Simulation summary

CuGaOS (space group P21/c) by DD-r2SCANH with spin-orbit coupling → theoretical band gap 1.57 eV
AgGaSe₃Zn (space group #122) by hybrid DFT (HSE06) → theoretical band gap 1.49 eV
AlSe (space group R-3m) by HSE06+D3 → theoretical band gap 1.64 eV
ordered Sr₂Hg₀.₁₂₅Zn₀.₈₇₅P₂ (space group #1) by HSEsol → theoretical band gap 1.47 eV
ordered Sr₀.₂₅Ca₁.₇₅Zr₃O₈ (space group #8) by hybrid DFT (HSE06) → theoretical band gap 5.41 eV
GaN₄Ti₈ (space group #87) by DFT (r2SCAN) → theoretical band gap 0.00 eV
Ca₃MgO₄ (space group #65) by DD-r2SCANH → theoretical band gap 7.08 eV
ilmenite CdO₃Sn (space group #148) by hybrid DFT (HSE06) → theoretical band gap 2.83 eV [measured: band gap = 3.07 eV (ilmenite)]
MgSe₃Zn₂ (space group #44) by hybrid DFT (HSE06) → theoretical band gap 2.82 eV
ordered Hg₀.₂₅Zn₀.₇₅O (space group #31) by DD-RSH-CAM with spin-orbit coupling → theoretical band gap 1.67 eV
Cd4BeTe5 (space group I-4) by G0W0 with spin-orbit coupling → theoretical band gap 1.90 eV
BiFeMg₂O₆ (space group #146) by hybrid DFT (HSE06) → theoretical band gap 2.53 eV
FO₃SeTb (space group #11) by hybrid DFT (HSE06) (remark: 4f levels left out) → theoretical band gap 5.61 eV
M'-fergusonite HoO₄Ta by hybrid DFT (HSE06) (remark: 4f levels left out) → theoretical band gap 5.69 eV
CaLiMgN₃Si (space group #12) by hybrid DFT (HSE06) → theoretical band gap 4.23 eV [measured: CaLiMgN3Si (C2/m): band gap = 4.6 eV (powder, doped, UV/vis reflectance edge)]
Tl2O3 (space group Ia-3), no spin by DFT (r2SCAN) → theoretical band gap 0.00 eV [measured: Tl2O3 (Ia-3): band gap = 1.4 eV]
ferroelectric LiNbO₃ by hybrid DFT (HSE06) → theoretical band gap 5.13 eV [measured: optical gap = 3.7 eV (single crystal)]
AgCdInS₃ (space group #20) by an optimally tuned hybrid with spin-orbit coupling → theoretical band gap 1.97 eV
NdRbTe₄ (space group #125) by HSE06+D3 (remark: 4f levels left out) → theoretical band gap 0.75 eV
Ba₄Ge₂O (space group #11) by DFT (r2SCAN) → theoretical band gap 0.00 eV
Ca₂MgMoO₆ (space group #14) by hybrid DFT (HSE06) → theoretical band gap 3.94 eV
Sr4Al6O12Se (space group I-43m) by hybrid DFT (HSE06) → theoretical band gap 4.13 eV
ordered LiMg₀.₅Zn₀.₅N (space group #115) by hybrid DFT (HSE06) → theoretical band gap 2.78 eV
LuAl3C3 (space group P63/mmc) by hybrid DFT (HSE06) → theoretical band gap 0.70 eV